Computed values

When Cu2Se (space group Pn-3m, No. 224) is calculated with DFT (r2SCAN), the volume is 23.2 Å³ per atom. As measured, Cu2Se (F-43m) has a volume of 16.60 Å³/atom (diffraction).